Simulation summary

1. β-gallium(II) sulfide (space group P63/mmc): r²SCAN+rVV10 B0 36 GPa; vs experimental value: bulk modulus 37 GPa
2. orthorhombic sodium hydroxide (space group Pbcm): r²SCAN+rVV10 B0 47 GPa
3. hexagonal BaHgSi (space group P63/mmc): r²SCAN+rVV10 B0 49 GPa
4. CrSi2 (space group I4/mmm): r2SCAN B0 215 GPa; vs experimental value: CrSi2 (P6222): bulk modulus 172 GPa (single crystal)
5. tetragonal Ni9Ga (space group P4/m), non-spin-polarized: PBE B0 195 GPa
6. Hg2GeO4 (space group Fddd): r²SCAN+rVV10 B0 80 GPa
7. tetragonal CeFe2P2 (space group I4/mmm): r2SCAN B0 89 GPa
8. orthorhombic NaAuS (space group Cmme): r²SCAN+rVV10 B0 34 GPa
9. NaScGe2O6 pyroxene: r2SCAN B0 82 GPa; vs experimental value: bulk modulus 79 GPa (single crystal, single-crystal X-ray diffraction in a diamond-anvil cell)
10. orthorhombic IrPS (space group Pmn21): PBE B0 182 GPa
11. Sc2Ni2In (space group P4/mbm): r2SCAN B0 107 GPa
12. trigonal Y2NbBe4S (space group P3m1): r2SCAN B0 80 GPa
13. rhombohedral Mo3Re2C4 (space group R3m): r2SCAN B0 377 GPa
14. SrTiN2 (space group P4/nmm): r2SCAN B0 131 GPa
15. rhombohedral indium monosulfide (space group R-3m): r²SCAN+rVV10 B0 55 GPa
16. Ir2B3 (space group C2/m): r2SCAN B0 243 GPa
17. hexagonal Ta2V3Cu (space group P63/mmc): r2SCAN B0 206 GPa
18. Ni2PdP (space group Cmcm): r2SCAN B0 202 GPa
19. orthorhombic ReCoSi (space group Imma): r2SCAN B0 326 GPa
20. rhombohedral LiMgNb2B6 (space group R3m), non-spin-polarized: r2SCAN B0 124 GPa
21. rhombohedral Fe3Al2Cr3O12 (space group R3): r2SCAN B0 232 GPa
22. Mg3Pd (space group P63/mmc): PBE B0 59 GPa
23. hexagonal LaIrZn (space group P-62m): r2SCAN B0 98 GPa
24. cubic Ti3Ni3Sb4 (space group I-43d): r²SCAN+rVV10 B0 127 GPa
25. YPd2B2 (space group C2/c): r2SCAN B0 157 GPa
26. Tl4Pb3Se3S2 (space group R-3m): r²SCAN+rVV10 B0 30 GPa
27. triclinic BaSi7P10 (space group P1): r2SCAN B0 59 GPa
28. hexagonal LaNiZn (space group P-62m): r2SCAN B0 74 GPa
29. rhombohedral Li4ScCoSn2 (space group R3m): r2SCAN B0 46 GPa
30. orthorhombic BaSiN2 (space group Cmce): r2SCAN B0 103 GPa
31. orthorhombic OsSeS (space group Pca21): r2SCAN B0 188 GPa
32. Gd2Si2B3 (space group Immm): PBE B0 109 GPa